| compound | space group | method | atomic volume [Å³ per atom] | lab value |
|---|---|---|---|---|
| α-Ti | P6₃/mmc, hexagonal | revPBE+D3 | 16.1 | volume = 17.66 Å³/atom (diffraction) |
| CaZnOS | P6₃mc, hexagonal | SCAN | 17.1 | - |
| Heusler Co₂FeSi | - | DFT-LDA | 10.3 | - |
| chalcopyrite CuGaSe₂ | - | DFT (PBE) | 22.6 | volume = 21.76 Å³/atom (293 K, diffraction) |
| K3B6O10Br | R3m | r2SCAN+D4 | 12.9 | volume = 13.08 Å³/atom (293 K, diffraction) |
| C14 ScFe2 | P63/mmc | revPBE | 14.4 | ScFe2 (Fd-3m): volume = 14.53 Å³/atom (diffraction) |
| ferberite (FeWO₄) | - | MS2 | 10.0 | volume = 11.25 Å³/atom (diffraction) |
| Ta₅Ge₃ | I4/mcm, tetragonal | r2SCAN+D4 | 16.4 | - |
| Nb₂AlC MAX phase | - | RPBE | 14.9 | - |
| alpha-Li₃BO₃ | - | r2SCAN+D3 | 8.4 | volume = 8.74 Å³/atom (diffraction) |
| Nd2Te3 | Pnma | DFT (PBE) | 33.0 | volume = 31.72 Å³/atom (153 K, diffraction) |
| HoPt₂ | Fd3̄m, cubic | DFT (PBEsol) | 18.1 | volume = 18.23 Å³/atom (diffraction) |
| Heusler Pd₂HfAl | - | OFR2 | 16.0 | - |
| NaCl-type NdN | - | BLYP | 17.9 | volume = 16.90 Å³/atom (diffraction) |
| tetragonal rutile SnO₂ | - | r2SCANh | 11.9 | volume = 11.91 Å³/atom (diffraction) |
| MnP-type NiSi | Pnma, orthorhombic | r2SCAN-L | 12.1 | volume = 12.15 Å³/atom (diffraction) |